{"compound": "BaLaNi2Bi2", "space_group": "P-3m1", "method": "SevenNet-0 (machine-learned potential)", "lowest zone-centre optic mode frequency (negative when imaginary) [cm⁻¹]": 45.62}
{"compound": "KLaSrF6", "space_group": "P3", "method": "PET-MAD-S 1.6 (machine-learned potential)", "remark": "doubtful; without LO-TO splitting", "top zone-centre optical mode [cm⁻¹]": 396}
{"compound": "SnCo2Sc", "space_group": "Fm-3m", "system": "+3% equibiaxial strain in (001)", "method": "MS1", "DOS within ~0.2 eV of E_F [states/eV per atom]": 0.954, "avg. Fermi velocity v_F [10⁵ m/s]": 2.649, "spin polarization around the Fermi energy [%]": -49.47, "largest single-site spin moment (m_max) [μ_B]": 1.233, "measured": "unstrained SnCo2Sc (Fm-3m): ordered moment 0.55 μB (for Co, magnetization at 5 K)"}
{"compound": "SnGe5Si2", "space_group": "I-4", "method": "DFT-r2SCAN", "ΔH_f [eV atom⁻¹]": 0.0}
{"compound": "Ga2Ge", "space_group": "C2/m", "method": "DFT-HSE06", "remark": "without LO-TO splitting", "top zone-centre optical mode [cm⁻¹]": 139}
{"compound": "W2O2I7Br", "space_group": "P1", "method": "rVV10", "B_0 [GPa]": 31}
{"compound": "GaInFeMn", "space_group": "Pmmm", "method": "HISS", "total magnetic moment per atom [μB per atom]": 1.7}
{"compound": "AuAl", "space_group": "Pnma", "method": "DFT-HSE06", "remark": "without LO-TO splitting", "top zone-centre optical mode [cm⁻¹]": 348}
{"compound": "BP", "space_group": "P63/mmc", "method": "PET-OMat-S (machine-learned potential)", "cell volume per atom [Å³ per atom]": 10, "measured": "BP (F-43m): volume 11.77 Å³/atom (diffraction)"}
{"compound": "Ca4Po3Te", "space_group": "Pm-3m", "method": "revTPSS", "ΔH_f [eV atom⁻¹]": -1.5}
{"compound": "Ca4Cu4SbAs3", "space_group": "I4mm", "system": "at 10 GPa", "method": "DFT-HSE06", "cell volume per atom [Å³ per atom]": 18}
{"compound": "BaSr3O4", "space_group": "Pm-3m", "method": "sX-LDA", "calculated direct gap E_g,dir [eV]": 3.650}
{"compound": "AgLu3O6", "space_group": "P2/m", "method": "DD-PBE0+SOC", "calculated direct gap E_g,dir [eV]": 2.459}
{"compound": "CaPbS2", "space_group": "R-3m", "method": "DFT (LDA)", "calculated bandgap energy [eV]": 1.6}
{"compound": "TiLi2N2", "space_group": "P-3m1", "method": "DFT-PBEsol", "remark": "without LO-TO splitting", "top zone-centre optical mode [cm⁻¹]": 688}
{"compound": "Pb2Sn4SeTe5", "space_group": "P3m1", "method": "PET-OMat-S (machine-learned potential)", "remark": "without LO-TO splitting", "top zone-centre optical mode [cm⁻¹]": 138}